DFT results

crystal, symmetry, case, theory, result, experimental value
ordered W0.5Mo0.5S2, P-3m1, -, rev-vdW-DF2, calculated minimum direct energy gap 1.521 eV, "W0.5Mo0.5S2 (alloy, P63/mmc): smallest direct gap 1.92 eV (80 K, reflectance)"
SnGe4Pb, P3m1, -, DFT-PBE, elastic stiffness c33 84.48 GPa; elastic stiffness c44 23.43 GPa; Poisson's ratio (Voigt–Reuss–Hill average) 0.257; polycrystalline longitudinal sound velocity 3.672 km/s; transverse wave speed c_T in a polycrystalline solid 2.100 km/s; Debye characteristic temperature from elastic data 224.1 K, -
spinel CuS4Ti2, -, +1% biaxial strain parallel to (001), DFT (LDA), volume 17 A^3/atom, "unstrained CuS4Ti2 (Fd-3m): volume 17.89 Å³/atom (293 K, diffraction)"
MnS3V, C2/m, -, DFT (LDA), largest local magnetic moment (spin contribution) 3.601 μ_B, -
NbW, R-3m, under 12 GPa pressure, LDA (VWN), calculated E_gap 0.0 eV, -
hexagonal FeTe, P63/mmc, -, DFT-PBE, N(E) within ~0.2 eV of E_F 1.002 states/eV per atom; mean carrier speed at the Fermi energy 2.715 10⁵ m/s; spin polarization ratio near the Fermi energy -34.03 %; largest local magnetic moment (spin contribution) 1.935 μ_B, "FeTe (P4/nmm): ordered moment 2 μB (for Fe, approximate value, slight excess Fe, neutron diffraction)"
Lu2O7Si2, C2/m, +1% biaxial strain parallel to (001), HSE06@PBE, calculated E_gap 6.5 eV, "unstrained Lu2O7Si2 (C2/m): optical gap 7.15 eV (10 K, exciton peak in synchrotron VUV luminescence excitation)"
rutile GeO2, P4_2/mnm, +2% biaxial strain parallel to (100), DFT-PBE, volume 10 A^3/atom, unstrained GeO2 (P42/mnm): volume 9.22 Å³/atom (diffraction)